Within DFT-PBEsol, Rb2OsO2F4 [C2/m] is found to have a θ_D^el of 199.7 K.
Within DFT-PBEsol, HfSiS4 [I41/amd] is found to have a mean high-frequency relative permittivity of 8.806, a long-wavelength index of refraction (isotropic average) of 2.967 and a birefringence (n_e − n_o) of 0.272.
Within DFT-HSE06, RbLaSnBr6 [P312] (-1% biaxial strain in the (11-20) plane) is found to have a calculated lowest direct bandgap of 4.282 eV.
Within PBEsol+SOC, B2 PdCu [Pm-3m] is found to have an atomic volume of 13.0 Å3/atom. Experimentally, it has a volume of 13.34 Å³/atom (diffraction).
Within DFT-PBEsol, CaAg2Ga [R-3m] is found to have a θ_D^el of 229.4 K.
InCdF3 [Pm-3m] was studied in vdW-DF-cx, where its atomic volume equals 17.0 Å3/atom.
Within vdW-DF-cx, TaMo3Au2 [Amm2] is found to have a DOS within ~0.2 eV of E_F of 0.738 states/eV per atom.
Within optB88-vdW, Hf6ZrTiRh4 [I4mm] is found to have a DOS within ~0.4 eV of E_F of 0.792 states/eV per atom.
ZnSiN2 [I-42d] was studied in RPA@r2SCAN, where its E_f equals -0.92 eV atom⁻¹.
Within Stillinger-Weber (force field), Cd5S2Se3 [Imm2] is found to have an atomic volume of 26.5 Å3/atom.
Within DFT-PBEsol, Be2Zn3S3Te2 [R3m] is found to have a calculated lowest direct bandgap of 0.537 eV.
Within DFT-PBEsol, AlGaP2 [Pmn2_1] is found to have a mean high-frequency relative permittivity of 9.050 and a long-wavelength index of refraction (isotropic average) of 3.008.
Within DFT-HSE06, BaNi2SbAs [I4mm] is found to have an atomic volume of 21.7 Å3/atom.
CdI2-type SiS2 was studied in r2SCAN+D3(BJ), where its lowest zone-center optical phonon frequency (negative if imaginary) equals 241.5 cm⁻¹, its mean κ_lat (T = 300 K) equals 25.59 W/mK, its lattice thermal conductivity perpendicular to the c axis at 300 K equals 37.04 W/mK, its c-axis κ_lat at 300 K equals 2.701 W/mK and its average lattice thermal conductivity of the isotopically pure crystal at 300 K equals 25.96 W/mK.
Within optB86b-vdW, YMn2Zn [R3m] is found to have a net magnetization of 0.00 μB per atom.
Within PET-OMat-S (machine-learned potential), Nb5MoCN5 [P3m1] is found to have an E_f of -0.87 eV atom⁻¹.
Within PET-MAD-S 1.6 (machine-learned potential), Hf3MoW2N6 [R32] (remark: doubtful: the cell and its end members may not have kept one structure) is found to have an enthalpy of mixing ΔH_mix from the P-6m2 end members HfWN2 and HfMoN2 of -7.725 meV/atom.
CdPbGe2P4 [I-4] was studied in DFT-HSE06, where its calculated band gap equals 0.00 eV.
AlCu [P6/mmm] (+1.2% uniaxial strain along [1-100]) was studied in DFT-PBEsol, where its DOS within ~0.2 eV of E_F equals 0.307 states/eV per atom, its E(ε) − E(0) equals 0.744 meV/atom and its uniaxial tensile stress (negative in compression) equals 1.492 GPa.
Within MS-B86bl, Si2Ge3C [Imm2] (+1% biaxial strain in the (001) plane) is found to have a DOS within ~0.2 eV of E_F of 0.024 states/eV per atom, an E(ε) − E(0) of 2.270 meV/atom and an average in-plane stress (tensile positive) of 1.993 GPa.
Within DFT-PBEsol, Cs2PtF4Cl2 [I4/mmm] (-1% uniaxial strain along [001]) is found to have an E(ε) − E(0) of 0.095 meV/atom and a uniaxial tensile stress (negative in compression) of -0.130 GPa.
Sc2AsS [P6_3/mmc] was studied in AM05, where its DOS within ~0.2 eV of E_F equals 0.458 states/eV per atom.
NbTaMo4 [P3m1] was studied in DFT-PBEsol, where its bulk modulus B_0 equals 252 GPa.
Within HSE06+D3(BJ), ZrSn2S2Se4 [P3m1] (-2.4% uniaxial strain along [0001]) (remark: without LO-TO splitting) is found to have a highest-frequency Γ mode without LO–TO splitting of 337 cm⁻¹.
Within DFT-PBEsol, orthorhombic tridymite (SiO2) [C222_1] (-3% uniaxial strain along [001]) is found to have a lowest zone-center optical phonon frequency (negative if imaginary) of 50.48 cm⁻¹.
AlAsO4 [Cmmm] was studied in SevenNet-l3i5 (machine-learned potential), where its lowest zone-center optical phonon frequency (negative if imaginary) equals 179.1 cm⁻¹.
AlB4N5 [I-4m2] was studied in QSGW, where its calculated band gap equals 5.44 eV.
NaO3At [R3c] was studied in optB88-vdW, where its calculated band gap equals 1.97 eV.
K4GaI5 [I4] was studied in DFT-PBEsol, where its elastic stiffness constant C13 equals 3.43 GPa, its elastic stiffness constant C33 equals 27.41 GPa, its elastic stiffness constant C44 equals 3.31 GPa, its ν_H equals 0.289, its v_L (polycrystal) equals 2.453 km/s and its transverse sound velocity v_t of the polycrystalline aggregate equals 1.336 km/s.
Ge2NiF6 [P-3] was studied in r2SCAN+rVV10, where its lowest zone-center optical phonon frequency (negative if imaginary) equals 56.55 cm⁻¹.
GaTaO4 [Cmmm] was studied in DFT-HSE06, where its calculated lowest direct bandgap equals 3.592 eV.
Sn2GeSSe5 [P3m1] was studied in r2SCAN+D3(BJ), where its calculated lowest direct bandgap equals 0.660 eV.